Relaxed structures from a DFT study of Nb on Ge's site in GeO2 (P42/mnm)

They can include metastable forms and reference structures, such as a clean host or a free molecule. Learned potentials proposed many of the starting structures, and made any amorphous part.

A periodic cell (Ge31NbO64, charge +1), relaxed in r2SCAN with forces of up to 0.24 eV/Å left:
96
Lattice="0 8.8233 -5.7402 8.8233 0 -5.7402 -8.8233 0 -5.7402" pbc="T T T"
O 0.883 7.939 -15.713
O -1.347 7.48 -14.355
O 0.858 3.545 -12.916
O -0.857 5.271 -12.916
Ge -2.204 6.621 -12.91
Ge 2.213 6.61 -12.912
O -3.554 7.967 -12.915
O 0.865 7.958 -12.897
O 5.279 7.966 -12.916
O -1.343 3.051 -11.482
Ge 0.001 4.414 -11.482
O -3.065 5.759 -11.482
O 1.354 5.751 -11.482
O -5.776 7.484 -11.482
O -1.346 7.48 -11.482
O 3.072 7.471 -11.482
Ge 4.409 8.822 -11.482
Ge -2.204 6.621 -10.054
Ge 2.213 6.61 -10.052
O 0.865 7.958 -10.066
O -0.884 0.885 -9.977
Ge -2.241 2.242 -10.034
Ge 2.24 2.242 -10.029
O 0.857 3.544 -10.047
O -3.561 3.562 -10.049
O 5.266 3.557 -10.044
O -5.262 5.264 -10.049
O -0.857 5.272 -10.048
O 3.556 5.269 -10.044
Ge -6.582 6.582 -10.034
Ge 6.582 6.584 -10.029
O -3.555 7.967 -10.048
O 5.279 7.966 -10.047
O 1.345 1.347 -8.615
O -3.078 1.358 -8.606
O 5.745 1.359 -8.617
O -5.754 3.071 -8.629
O -1.359 3.079 -8.606
O 3.069 3.071 -8.595
O 7.465 3.079 -8.617
Ge -4.412 4.412 -8.608
Ge -0.001 4.413 -8.612
Ge 4.411 4.413 -8.616
O -7.465 5.746 -8.606
O 1.358 5.745 -8.617
O -3.07 5.754 -8.628
O 5.753 5.754 -8.595
O -5.746 7.466 -8.606
O -1.347 7.48 -8.609
O 3.077 7.467 -8.617
Ge -0.002 0.002 -8.543
O 0.883 7.939 -7.25
O -5.28 0.86 -7.177
O -0.867 0.868 -7.156
O 3.553 0.858 -7.176
Ge -6.583 2.243 -7.194
Ge -2.216 2.216 -7.172
Ge 2.202 2.204 -7.169
Ge 6.582 2.241 -7.189
O -3.557 3.557 -7.179
O 0.855 3.554 -7.176
O 5.262 3.562 -7.174
O -5.268 5.268 -7.18
O -0.858 5.282 -7.176
O 3.562 5.264 -7.174
Ge -2.241 6.584 -7.195
Ge 2.241 6.582 -7.189
Ge -4.411 0.004 -5.742
Ge 0 0 -5.742
O 1.344 1.345 -5.742
O 5.773 1.343 -5.741
O -7.431 1.392 -5.742
O -3.074 1.355 -5.742
O -5.743 3.082 -5.742
O -1.356 3.075 -5.742
O 3.064 3.066 -5.742
Ge -4.412 4.413 -5.741
Ge -0.003 4.411 -5.742
Ge 4.412 4.412 -5.741
O -3.081 5.744 -5.742
O 1.342 5.774 -5.742
O -1.393 7.432 -5.742
Nb 0.004 8.821 -5.741
O -5.28 0.86 -4.307
O -0.867 0.868 -4.327
O 3.553 0.858 -4.307
Ge -2.215 2.216 -4.311
Ge 2.203 2.204 -4.314
O 0.856 3.554 -4.308
O -0.858 5.281 -4.307
Ge -4.412 0.001 -2.872
Ge -0.002 0.002 -2.939
Ge 4.411 0.001 -2.871
O 1.345 1.347 -2.869
Ge -0.001 4.413 -2.872
O -0.884 0.885 -1.507

A periodic cell (Ge31NbO64, charge -1), relaxed in r2SCAN with forces of up to 0.24 eV/Å left:
96
Lattice="0 8.8233 -5.7402 8.8233 0 -5.7402 -8.8233 0 -5.7402" pbc="T T T"
O 0.892 7.93 -15.663
O -1.355 7.471 -14.341
O 0.858 3.541 -12.918
O -0.863 5.269 -12.912
Ge -2.205 6.619 -12.911
Ge 2.211 6.612 -12.91
O -3.556 7.961 -12.912
O 0.865 7.958 -12.892
O 5.283 7.965 -12.919
O -1.342 3.055 -11.481
Ge -0.003 4.403 -11.481
O 1.35 5.747 -11.482
O -3.068 5.757 -11.482
O -5.77 7.484 -11.482
O -1.347 7.479 -11.481
O 3.077 7.474 -11.482
Ge -4.422 8.822 -11.482
O -0.863 5.269 -10.051
Ge -2.206 6.619 -10.053
Ge 2.212 6.612 -10.055
O -3.557 7.961 -10.051
O 0.865 7.958 -10.072
Ge -2.219 2.22 -10.027
Ge 2.232 2.233 -10.032
O 0.858 3.54 -10.045
O -3.555 3.555 -10.047
O 5.267 3.556 -10.047
O -5.269 5.271 -10.047
O 3.555 5.27 -10.047
Ge -6.605 6.606 -10.027
Ge 6.591 6.592 -10.032
O 5.282 7.965 -10.045
O -0.894 0.895 -9.922
Ge -0.001 0.001 -8.56
O -3.097 1.362 -8.587
O 1.354 1.355 -8.6
O 5.727 1.363 -8.637
O -5.751 3.074 -8.624
O -1.363 3.098 -8.587
O 3.072 3.075 -8.6
O 7.461 3.097 -8.636
Ge -4.413 4.413 -8.611
Ge -0.001 4.413 -8.612
Ge 4.411 4.413 -8.613
O -7.462 5.728 -8.587
O 1.362 5.727 -8.637
O -3.074 5.751 -8.623
O 5.75 5.751 -8.6
O -5.728 7.463 -8.587
O -1.355 7.471 -8.623
O 3.095 7.463 -8.637
O 0.892 7.93 -7.302
O -5.284 0.861 -7.178
O -0.867 0.868 -7.151
O 3.556 0.864 -7.173
Ge -6.591 2.234 -7.191
Ge -2.213 2.213 -7.17
Ge 2.205 2.206 -7.17
Ge 6.604 2.22 -7.196
O -3.557 3.556 -7.177
O 0.862 3.556 -7.173
O 5.269 3.555 -7.176
O -5.268 5.269 -7.176
O -0.859 5.286 -7.178
O 3.555 5.271 -7.176
Ge -2.233 6.592 -7.191
Ge 2.218 6.605 -7.196
Ge 0 0.001 -5.742
Ge 4.421 0.003 -5.742
O 1.345 1.346 -5.742
O 5.769 1.342 -5.741
O -7.42 1.404 -5.742
O -3.077 1.351 -5.742
O -5.739 3.087 -5.741
O -1.351 3.079 -5.742
O 3.067 3.069 -5.742
Ge -4.412 4.413 -5.741
Ge 0.002 4.423 -5.742
Ge 4.411 4.412 -5.741
O -3.086 5.739 -5.742
O 1.341 5.769 -5.742
O -1.405 7.421 -5.742
O -5.284 0.86 -4.305
O -0.866 0.868 -4.332
O 3.555 0.864 -4.311
Ge -2.212 2.213 -4.314
Ge 2.204 2.206 -4.313
O 0.861 3.556 -4.311
O -0.859 5.285 -4.305
Ge -4.412 0.001 -2.871
Ge -0.001 0.001 -2.923
Ge 4.411 0.001 -2.871
O 1.354 1.355 -2.883
Ge -0.001 4.413 -2.872
O -0.894 0.894 -1.562
Nb 0 0.001 -0.001

A periodic cell (Ge31NbO64, charge -1, atomic moments summing to 1.8 μB), relaxed in r2SCAN with forces of up to 0.32 eV/Å left:
96
Lattice="0 8.8233 -5.7402 8.8233 0 -5.7402 -8.8233 0 -5.7402" pbc="T T T"
O 0.892 7.931 -15.657
O -1.356 7.47 -14.342
O 0.859 3.542 -12.919
O -0.861 5.269 -12.913
Ge -2.206 6.618 -12.911
Ge 2.213 6.61 -12.911
O -3.557 7.963 -12.913
O 0.868 7.955 -12.887
O 5.282 7.965 -12.919
O -1.337 3.049 -11.482
Ge 0 4.405 -11.482
O 1.353 5.744 -11.482
O -3.069 5.756 -11.482
O -5.777 7.489 -11.481
O -1.347 7.478 -11.482
O 3.08 7.471 -11.482
O -3.553 3.554 -10.051
O -5.271 5.272 -10.051
O -0.862 5.269 -10.051
Ge -2.207 6.618 -10.053
Ge 2.213 6.611 -10.053
O -3.557 7.963 -10.051
O 0.868 7.955 -10.076
Ge -2.217 2.218 -10.03
Ge 2.234 2.236 -10.03
O 0.858 3.542 -10.044
O 5.268 3.555 -10.047
O 3.555 5.27 -10.047
Ge -6.607 6.607 -10.03
Ge 6.588 6.59 -10.03
O 5.281 7.965 -10.044
O -0.893 0.894 -9.917
O -3.094 1.363 -8.597
O 1.355 1.356 -8.602
O 5.73 1.364 -8.627
O -5.748 3.077 -8.626
O -1.364 3.094 -8.597
O 3.075 3.077 -8.598
O 7.46 3.094 -8.627
Ge -4.412 4.413 -8.613
Ge 0 4.413 -8.612
Ge 4.411 4.413 -8.611
O -7.461 5.731 -8.596
O -3.076 5.748 -8.625
O 1.363 5.731 -8.627
O 5.747 5.748 -8.598
O -5.731 7.462 -8.597
O -1.356 7.47 -8.622
O 3.092 7.462 -8.627
Ge -0.001 0.001 -8.549
O 0.892 7.931 -7.307
O -5.283 0.861 -7.179
O 3.556 0.863 -7.173
Ge -6.589 2.236 -7.193
Ge -2.215 2.215 -7.171
Ge 2.205 2.207 -7.17
Ge 6.606 2.218 -7.193
O -3.556 3.555 -7.177
O 0.86 3.557 -7.173
O 5.27 3.553 -7.173
O -5.269 5.27 -7.177
O -0.859 5.284 -7.179
O 3.552 5.272 -7.172
Ge -2.235 6.59 -7.193
Ge 2.216 6.607 -7.193
O -0.869 0.87 -7.147
Ge -4.42 0.001 -5.742
Ge -0.001 0.001 -5.742
Ge 4.418 0.001 -5.742
O 1.346 1.347 -5.742
O 5.776 1.337 -5.742
O -7.421 1.403 -5.742
O -3.081 1.354 -5.742
O -5.739 3.086 -5.741
O -1.354 3.082 -5.742
O 3.068 3.07 -5.742
Ge -4.412 4.413 -5.742
Ge -0.001 4.42 -5.742
Ge 4.411 4.412 -5.741
O -3.086 5.739 -5.742
O 1.336 5.777 -5.741
O -1.403 7.422 -5.742
O -5.283 0.861 -4.304
O -0.869 0.87 -4.336
O 3.555 0.862 -4.311
Ge -2.214 2.215 -4.313
Ge 2.205 2.207 -4.313
O 0.86 3.556 -4.311
O -0.86 5.283 -4.304
Ge -4.412 0.001 -2.871
Ge 0 0.001 -2.934
Ge 4.411 0.001 -2.871
O 1.355 1.356 -2.882
Ge -0.001 4.412 -2.872
O -0.893 0.894 -1.566
Nb -0.001 0.001 -0.001

A periodic cell (Ge31NbO64, atomic moments summing to 0.8 μB), relaxed in r2SCAN with forces of up to 0.36 eV/Å left:
96
Lattice="0 8.8233 -5.7402 8.8233 0 -5.7402 -8.8233 0 -5.7402" pbc="T T T"
O 0.888 7.933 -15.658
O -1.361 7.469 -14.346
O 0.854 3.546 -12.924
O -0.861 5.269 -12.917
Ge -2.209 6.62 -12.916
Ge 2.211 6.612 -12.916
O -3.561 7.966 -12.917
O 0.863 7.959 -12.891
O 5.277 7.969 -12.923
O -1.342 3.048 -11.487
Ge -0.003 4.407 -11.487
O 1.353 5.748 -11.487
O -3.068 5.759 -11.486
O -5.782 7.489 -11.487
O -1.353 7.478 -11.486
O 3.075 7.471 -11.487
O -3.558 3.557 -10.056
O 5.263 3.56 -10.05
O -5.27 5.272 -10.056
O -0.862 5.269 -10.056
O 3.555 5.271 -10.05
Ge -2.209 6.62 -10.057
Ge 2.211 6.612 -10.058
O -3.562 7.966 -10.056
O 0.864 7.959 -10.082
Ge -2.219 2.22 -10.034
Ge 2.233 2.239 -10.036
O 0.853 3.546 -10.05
Ge -6.609 6.609 -10.034
Ge 6.586 6.591 -10.035
O 5.276 7.969 -10.05
O -0.894 0.895 -9.919
Ge -0.003 0.003 -8.553
O -3.094 1.367 -8.6
O 1.356 1.361 -8.606
O 5.729 1.367 -8.634
O -5.753 3.077 -8.631
O -1.368 3.096 -8.6
O 3.071 3.078 -8.603
O 7.456 3.096 -8.634
Ge -4.414 4.415 -8.618
Ge -0.003 4.415 -8.617
Ge 4.409 4.415 -8.616
O -7.461 5.734 -8.6
O 1.363 5.734 -8.633
O -3.076 5.751 -8.63
O 5.747 5.752 -8.602
O -5.735 7.462 -8.6
O -1.361 7.47 -8.627
O 3.088 7.463 -8.634
O 0.888 7.933 -7.314
O -5.281 0.861 -7.184
O -0.869 0.87 -7.15
O 3.556 0.863 -7.178
Ge -6.59 2.239 -7.197
Ge -2.217 2.217 -7.177
Ge 2.204 2.209 -7.176
Ge 6.603 2.221 -7.2
O -3.56 3.559 -7.183
O 0.856 3.56 -7.178
O 5.265 3.558 -7.177
O -5.269 5.27 -7.184
O -0.858 5.284 -7.184
O 3.553 5.272 -7.177
Ge -2.238 6.591 -7.198
Ge 2.214 6.609 -7.199
Ge -4.422 0.003 -5.747
Ge -0.003 0.003 -5.746
Ge 4.416 0.003 -5.747
O 5.776 1.341 -5.747
O -7.42 1.408 -5.747
O -3.08 1.358 -5.747
O 1.347 1.352 -5.746
O -5.742 3.088 -5.746
O -1.359 3.082 -5.747
O 3.063 3.07 -5.747
Ge -4.414 4.415 -5.747
Ge -0.002 4.421 -5.747
Ge 4.409 4.414 -5.747
O -3.086 5.742 -5.746
O 1.337 5.779 -5.746
O -1.41 7.421 -5.746
O -5.282 0.861 -4.31
O -0.869 0.871 -4.342
O 3.556 0.863 -4.316
Ge -2.217 2.217 -4.317
Ge 2.203 2.209 -4.318
O 0.855 3.561 -4.316
O -0.859 5.283 -4.31
Ge -4.415 0.003 -2.877
Ge -0.002 0.003 -2.94
Ge 4.409 0.003 -2.876
O 1.356 1.361 -2.886
Ge -0.003 4.415 -2.876
O -0.895 0.896 -1.575
Nb -0.001 0.003 -0.006

A periodic cell (Ge31NbO64, charge +1), relaxed in r2SCAN with forces of up to 0.25 eV/Å left:
96
Lattice="0 8.8233 -5.7402 8.8233 0 -5.7402 -8.8233 0 -5.7402" pbc="T T T"
O 0.895 7.94 -15.68
O -1.349 7.486 -14.368
O 0.866 3.547 -12.927
O -0.849 5.274 -12.934
Ge -2.196 6.622 -12.924
Ge 2.215 6.616 -12.927
O -3.554 7.964 -12.925
O 0.868 7.967 -12.917
O 5.288 7.969 -12.928
O -1.341 3.064 -11.496
Ge 0.005 4.416 -11.497
O -3.054 5.755 -11.497
O 1.355 5.758 -11.496
O -5.797 7.502 -11.496
O -1.339 7.479 -11.496
O 3.077 7.473 -11.497
Ge 0.012 8.821 -11.497
Ge -2.213 2.221 -10.055
O 0.865 3.547 -10.066
O -3.543 3.555 -10.056
O 5.275 3.561 -10.059
O -5.25 5.255 -10.074
O -0.849 5.273 -10.059
O 3.56 5.268 -10.058
Ge -2.197 6.621 -10.068
Ge 2.216 6.616 -10.066
O -3.554 7.964 -10.068
O 0.869 7.968 -10.075
O 5.287 7.969 -10.065
O -0.868 0.874 -10.03
Ge 2.245 2.244 -10.043
Ge -6.559 6.567 -10.04
Ge 6.588 6.588 -10.043
Ge -0.017 0.025 -8.56
O -3.063 1.351 -8.621
O 1.343 1.36 -8.628
O -5.745 3.073 -8.644
O -1.34 3.067 -8.621
O 3.078 3.072 -8.609
Ge -4.402 4.41 -8.623
Ge 0.007 4.409 -8.627
Ge 4.421 4.41 -8.63
O -7.454 5.741 -8.621
O 1.369 5.742 -8.632
O -3.068 5.758 -8.644
O 5.756 5.757 -8.609
O -5.729 7.459 -8.62
O -1.348 7.486 -8.625
O 3.094 7.458 -8.632
O 0.896 7.94 -7.313
O -5.274 0.861 -7.196
O -0.867 0.872 -7.163
O 3.555 0.854 -7.194
Ge -6.578 2.245 -7.21
Ge -2.213 2.22 -7.188
Ge 2.21 2.206 -7.185
Ge 6.609 2.222 -7.196
O -3.547 3.561 -7.194
O 0.872 3.566 -7.186
O 5.28 3.554 -7.197
O -5.264 5.269 -7.196
O -0.856 5.278 -7.196
O 3.574 5.255 -7.179
Ge -2.236 6.587 -7.21
Ge 2.265 6.566 -7.211
Ge -4.406 0.011 -5.757
Ge 4.415 0.003 -5.757
O -7.41 1.378 -5.756
O -3.073 1.361 -5.757
O 1.349 1.351 -5.756
O 5.765 1.352 -5.756
O -5.735 3.08 -5.756
O -1.35 3.077 -5.756
O 3.08 3.059 -5.756
Ge -4.41 4.418 -5.757
Ge -0.003 4.413 -5.757
Ge 4.44 4.391 -5.756
O -3.076 5.747 -5.756
O 1.326 5.808 -5.756
O -1.368 7.415 -5.757
Nb 0.095 8.736 -5.757
O -5.273 0.861 -4.317
O -0.867 0.872 -4.348
O 3.554 0.853 -4.319
Ge -2.213 2.22 -4.326
Ge 2.211 2.206 -4.328
O 0.871 3.566 -4.327
O -0.856 5.278 -4.317
Ge -0.016 0.024 -2.953
Ge -4.401 0.001 -2.886
Ge 4.421 0.002 -2.886
O -3.062 1.352 -2.891
O 1.342 1.36 -2.885
O -1.341 3.067 -2.892
Ge 0.007 4.409 -2.885
O -0.868 0.875 -1.482

A periodic cell (Ge77NbO156, charge +1), relaxed in r2SCAN:
234
Lattice="0 13.235 2.8701 -13.235 0 2.8701 8.8233 4.4117 11.4803" pbc="T T T"
O -5.266 0.861 1.434
Ge -2.246 2.246 1.447
O -0.861 5.266 1.434
O -0.881 0.882 1.5
O 1.346 1.347 2.864
O -11.843 1.391 2.87
O -7.476 1.351 2.868
O -3.076 1.358 2.874
O -10.149 3.086 2.87
O -5.759 3.067 2.868
O -1.358 3.076 2.874
Ge -8.809 4.426 2.87
Ge -4.42 4.421 2.872
Ge 0 4.416 2.872
O -7.472 5.763 2.87
O -3.066 5.759 2.868
O 1.348 5.76 2.87
O -5.763 7.473 2.87
O -1.35 7.477 2.868
Ge -4.426 8.809 2.87
Ge -0.003 8.818 2.87
O -3.086 10.149 2.87
O -1.391 11.844 2.871
O -9.688 0.861 4.303
Ge -10.989 2.246 4.322
Ge -6.616 2.208 4.304
Ge -2.215 2.215 4.311
Ge 2.203 2.203 4.313
O -12.375 3.547 4.305
O -7.961 3.557 4.307
O -3.558 3.558 4.3
O 0.857 3.55 4.304
O -9.677 5.273 4.308
O -5.272 5.273 4.305
O -0.857 5.273 4.305
Ge -11.026 6.617 4.307
Ge -6.615 6.615 4.307
Ge -2.207 6.617 4.304
Ge 2.208 6.616 4.306
O -7.958 7.958 4.303
O -3.557 7.962 4.307
O 0.861 7.97 4.303
O -9.667 9.667 4.311
O -5.273 9.678 4.309
O -0.86 9.689 4.303
Ge -6.617 11.025 4.307
Ge -2.246 10.99 4.323
O -3.548 12.375 4.305
O 0.881 12.354 4.374
O -5.758 3.064 5.738
O -1.349 3.067 5.741
O 3.065 3.063 5.742
Ge -8.812 4.421 5.743
Ge -4.411 4.412 5.734
Ge 0 4.413 5.741
O -7.473 5.762 5.742
O -3.064 5.759 5.738
O 1.347 5.761 5.739
O -10.168 7.477 5.742
O -5.762 7.473 5.742
O -1.349 7.48 5.737
O 3.065 7.478 5.74
Ge -8.804 8.804 5.742
Ge -4.421 8.812 5.744
Ge -0.001 8.82 5.741
O -11.896 10.189 5.74
O -7.477 10.168 5.742
O 1.356 10.16 5.743
O -10.189 11.897 5.74
O -5.76 11.887 5.74
O -1.347 11.891 5.734
Nb -13.232 13.232 5.74
Ge -8.817 13.239 5.74
Ge -4.416 13.235 5.743
O -10.163 3.073 5.756
O -3.072 10.163 5.757
Ge -0.002 13.237 5.81
Ge -6.618 2.205 7.171
Ge -2.206 2.206 7.175
O -7.962 3.556 7.176
O -3.552 3.552 7.165
O 0.86 3.555 7.175
O 5.274 3.556 7.177
O -9.679 5.272 7.176
O -5.269 5.269 7.165
O -0.857 5.272 7.175
O 3.552 5.269 7.175
Ge -6.613 6.613 7.178
Ge -2.204 6.618 7.171
Ge 2.205 6.617 7.175
O -7.958 7.958 7.18
O -3.555 7.962 7.176
O 0.856 7.963 7.176
O -9.667 9.668 7.171
O -5.271 9.679 7.176
O -0.856 9.686 7.173
O 3.554 9.681 7.171
Ge -10.989 10.989 7.188
Ge -6.616 11.027 7.177
Ge -2.203 11.033 7.184
Ge 2.211 11.023 7.18
O -7.97 12.374 7.173
O -3.55 12.379 7.175
O 0.861 12.374 7.202
O -5.273 14.092 7.176
O -0.864 14.1 7.202
O -5.757 3.065 8.605
O -1.345 3.063 8.609
O 3.067 3.063 8.613
Ge -8.823 4.411 8.611
Ge -4.409 4.41 8.585
Ge 0.001 4.412 8.609
Ge 4.408 4.411 8.609
O -7.476 5.76 8.611
O -3.064 5.757 8.604
O 1.349 5.759 8.611
O 5.749 5.768 8.607
O -5.759 7.477 8.611
O -1.349 7.476 8.609
O 3.065 7.477 8.61
Ge -8.815 8.815 8.615
Ge -4.411 8.824 8.61
Ge -0.001 8.823 8.61
Ge 4.403 8.832 8.606
O -7.477 10.17 8.611
O -3.062 10.171 8.612
O 1.347 10.17 8.61
O -10.16 11.879 8.613
O -5.761 11.888 8.609
O -1.348 11.89 8.617
O 3.065 11.887 8.61
Ge -8.819 13.236 8.612
Ge -4.413 13.235 8.612
Ge -0.002 13.237 8.635
Ge 4.412 13.236 8.61
O -7.479 14.584 8.607
O -3.067 14.585 8.612
O 1.345 14.582 8.616
O -3.548 3.548 10.019
O 0.861 3.555 10.045
O -5.273 5.274 10.018
O -0.861 5.268 10.046
O 3.558 5.273 10.047
Ge -6.623 6.624 10.041
Ge -2.209 6.615 10.037
Ge 2.204 6.62 10.044
Ge 6.578 6.657 10.033
O -7.966 7.966 10.05
O -3.555 7.961 10.047
O 0.86 7.968 10.044
O 5.256 7.979 10.049
O -5.268 9.684 10.045
O -0.856 9.685 10.044
O 3.546 9.689 10.041
Ge -6.617 11.03 10.045
Ge -2.207 11.029 10.05
Ge 2.202 11.034 10.043
O -7.964 12.379 10.046
O -3.555 12.375 10.046
O 5.267 12.375 10.044
O -9.686 14.091 10.043
O -5.272 14.093 10.046
O 3.55 14.091 10.044
Ge 2.206 15.442 10.049
O 0.857 12.377 10.055
O -0.86 14.095 10.056
Ge -4.412 4.412 11.41
Ge 0.004 4.412 11.478
Ge 4.405 4.409 11.481
O -3.065 5.757 11.487
O 1.348 5.76 11.481
O 5.776 5.752 11.481
O -5.767 7.487 11.477
O -1.339 7.484 11.464
O 3.065 7.479 11.479
O 7.483 7.46 11.48
Ge -4.411 8.828 11.479
Ge 0.01 8.835 11.477
Ge 4.393 8.842 11.478
O -7.477 10.17 11.48
O -3.063 10.168 11.484
O 1.35 10.174 11.479
O 5.757 10.17 11.479
O -5.759 11.886 11.482
O -1.348 11.889 11.483
O 3.061 11.885 11.479
Ge -4.412 13.234 11.48
Ge -0.001 13.236 11.487
Ge 4.401 13.226 11.477
O -7.476 14.585 11.479
O -3.063 14.581 11.479
O 1.347 14.583 11.482
O 5.751 14.574 11.464
O -5.293 5.293 12.85
O -0.864 5.272 12.915
Ge 2.206 6.622 12.914
Ge -2.165 6.657 12.897
O -3.552 7.958 12.917
O 0.861 7.969 12.912
O 5.256 7.98 12.91
O -5.272 9.677 12.917
O -0.855 9.685 12.913
O 3.547 9.689 12.917
Ge -6.62 11.031 12.914
Ge -2.205 11.03 12.916
Ge 2.203 11.032 12.914
Ge 6.614 11.03 12.914
O -3.555 12.374 12.915
O 0.861 12.374 12.916
O 5.266 12.374 12.912
O -5.268 14.097 12.917
O -0.854 14.089 12.92
O 3.55 14.09 12.913
O 7.964 14.1 12.916
Ge -6.615 15.444 12.907
Ge -2.197 15.433 12.909
Ge 2.205 15.439 12.916
Ge 6.577 15.401 12.899
O 5.277 16.787 12.917
Ge -4.412 13.231 14.348
Ge 0.009 13.226 14.348
O -3.053 14.571 14.347
O -1.335 16.289 14.347
Ge -4.409 8.829 14.351
O -3.061 10.17 14.353
O -5.76 11.888 14.351
O -1.346 11.888 14.353
O 1.347 14.58 14.352
O -5.758 16.301 14.357
O 3.064 16.297 14.353
O -3.53 16.765 15.717
O -3.551 12.381 15.787
Ge -2.165 15.4 15.773
O 0.854 16.786 15.787

A periodic cell (Ge31NbO64, charge +1), relaxed in HSE06:
96
Lattice="0 8.8233 -5.7402 8.8233 0 -5.7402 -8.8233 0 -5.7402" pbc="T T T"
O 0.876 7.947 -15.72
O -1.351 7.475 -14.354
O 0.855 3.55 -12.916
O -0.852 5.266 -12.916
Ge -2.203 6.622 -12.91
Ge 2.214 6.61 -12.913
O -3.56 7.972 -12.915
O 0.858 7.965 -12.899
O 5.274 7.969 -12.916
O -1.348 3.047 -11.482
Ge 0.003 4.415 -11.482
O -3.06 5.764 -11.482
O 1.358 5.757 -11.482
O -5.779 7.479 -11.482
O -1.351 7.475 -11.482
O 3.066 7.466 -11.482
Ge 4.409 8.821 -11.482
Ge -2.203 6.622 -10.053
Ge 2.214 6.61 -10.05
O 0.858 7.965 -10.064
O -0.877 0.878 -9.983
Ge -2.243 2.244 -10.035
Ge 2.24 2.242 -10.03
O 0.854 3.549 -10.047
O -3.566 3.566 -10.048
O 5.262 3.561 -10.044
O -5.258 5.259 -10.049
O -0.852 5.266 -10.048
O 3.56 5.264 -10.044
Ge -6.58 6.58 -10.034
Ge 6.582 6.584 -10.03
O -3.56 7.972 -10.048
O 5.274 7.969 -10.047
O -3.073 1.363 -8.607
O 1.35 1.351 -8.614
O 5.75 1.363 -8.616
O -5.759 3.067 -8.626
O -1.363 3.074 -8.607
O 3.064 3.067 -8.597
O 7.46 3.074 -8.616
Ge -4.412 4.412 -8.606
Ge -0.001 4.413 -8.612
Ge 4.411 4.413 -8.618
O -7.461 5.751 -8.607
O -3.066 5.759 -8.626
O 1.363 5.751 -8.616
O 5.758 5.759 -8.597
O -5.751 7.462 -8.607
O -1.351 7.475 -8.61
O 3.072 7.462 -8.616
Ge -0.002 0.002 -8.546
O -5.275 0.857 -7.176
O -0.86 0.861 -7.159
O 3.558 0.853 -7.176
Ge -6.584 2.242 -7.194
Ge -2.216 2.216 -7.173
Ge 2.201 2.203 -7.17
Ge 6.58 2.243 -7.189
O -3.561 3.561 -7.179
O 0.851 3.559 -7.175
O 5.258 3.566 -7.175
O -5.264 5.264 -7.18
O -0.856 5.276 -7.176
O 3.565 5.259 -7.175
Ge -2.241 6.584 -7.194
Ge 2.243 6.58 -7.189
O 0.876 7.947 -7.243
Ge -4.41 0.005 -5.742
Ge -0.001 0.001 -5.742
O 5.777 1.348 -5.742
O -7.432 1.391 -5.742
O -3.068 1.36 -5.742
O 1.349 1.351 -5.742
O -5.747 3.078 -5.742
O -1.36 3.068 -5.742
O 3.06 3.061 -5.742
Ge -4.412 4.413 -5.742
Ge -0.005 4.41 -5.742
Ge 4.412 4.412 -5.742
O -3.077 5.747 -5.742
O 1.346 5.779 -5.742
O -1.391 7.433 -5.742
Nb 0.002 8.822 -5.741
O -5.275 0.857 -4.307
O -0.86 0.861 -4.325
O 3.558 0.853 -4.308
Ge -2.216 2.216 -4.31
Ge 2.202 2.203 -4.313
O 0.851 3.56 -4.308
O -0.856 5.276 -4.307
Ge -4.412 0.001 -2.872
Ge -0.002 0.002 -2.937
Ge 4.411 0.001 -2.872
O 1.35 1.351 -2.869
Ge -0.001 4.413 -2.872
O -0.877 0.878 -1.501

A periodic cell (Ge31NbO64, charge -1), relaxed in HSE06 with forces of up to 0.20 eV/Å left:
96
Lattice="0 8.8233 -5.7402 8.8233 0 -5.7402 -8.8233 0 -5.7402" pbc="T T T"
O 0.893 7.931 -15.632
O -1.371 7.455 -14.337
O 0.851 3.547 -12.918
O -0.86 5.259 -12.912
Ge -2.207 6.618 -12.913
Ge 2.212 6.612 -12.907
O -3.566 7.965 -12.912
O 0.859 7.964 -12.883
O 5.276 7.972 -12.918
O -1.345 3.048 -11.482
Ge -0.007 4.398 -11.482
O 1.355 5.75 -11.482
O -3.063 5.761 -11.482
O -5.778 7.481 -11.482
O -1.358 7.468 -11.482
O 3.074 7.469 -11.482
Ge -4.427 8.818 -11.482
O -0.86 5.259 -10.052
Ge -2.207 6.618 -10.05
Ge 2.212 6.612 -10.056
O -3.567 7.965 -10.052
O 0.859 7.965 -10.081
Ge -2.202 2.202 -10.024
Ge 2.233 2.235 -10.034
O 0.851 3.547 -10.046
O -3.556 3.557 -10.049
O 5.262 3.562 -10.046
O -5.268 5.269 -10.049
O 3.561 5.264 -10.046
Ge -6.623 6.623 -10.024
Ge 6.589 6.591 -10.034
O 5.276 7.973 -10.046
O -0.894 0.894 -9.892
Ge -0.001 0.001 -8.566
O -3.098 1.371 -8.579
O 1.37 1.371 -8.597
O 5.725 1.371 -8.644
O -5.753 3.073 -8.622
O -1.371 3.099 -8.579
O 3.071 3.073 -8.601
O 7.453 3.099 -8.644
Ge -4.412 4.412 -8.613
Ge 0 4.413 -8.612
Ge 4.411 4.413 -8.611
O -7.454 5.726 -8.579
O 1.37 5.726 -8.645
O -3.072 5.752 -8.622
O 5.751 5.752 -8.601
O -5.726 7.455 -8.579
O -1.371 7.455 -8.627
O 3.097 7.455 -8.644
O 0.893 7.931 -7.332
O -5.277 0.853 -7.178
O 3.565 0.861 -7.172
Ge -6.59 2.235 -7.189
Ge -2.213 2.213 -7.167
Ge 2.206 2.208 -7.172
Ge 6.621 2.202 -7.199
O -3.562 3.562 -7.178
O 0.859 3.567 -7.172
O 5.267 3.557 -7.175
O -5.263 5.263 -7.178
O -0.852 5.278 -7.178
O 3.555 5.269 -7.175
Ge -2.234 6.591 -7.19
Ge 2.201 6.623 -7.199
O -0.86 0.861 -7.143
Ge -0.001 0.001 -5.742
Ge 4.425 0.008 -5.742
O 5.776 1.345 -5.741
O -7.402 1.422 -5.741
O -3.075 1.357 -5.742
O 1.356 1.357 -5.742
O -5.736 3.089 -5.741
O -1.357 3.075 -5.742
O 3.063 3.064 -5.742
Ge -4.412 4.413 -5.742
Ge 0.006 4.427 -5.742
Ge 4.411 4.413 -5.741
O -3.088 5.736 -5.742
O 1.343 5.778 -5.742
O -1.422 7.403 -5.742
O -5.277 0.853 -4.306
O -0.86 0.861 -4.341
O 3.565 0.86 -4.311
Ge -2.213 2.213 -4.316
Ge 2.206 2.208 -4.311
O 0.858 3.566 -4.311
O -0.852 5.278 -4.306
Ge -4.412 0.001 -2.871
Ge 0 0.001 -2.918
Ge 4.411 0.001 -2.872
O 1.37 1.371 -2.887
Ge -0.001 4.413 -2.872
O -0.894 0.894 -1.591
Nb -0.001 0.001 -0.001
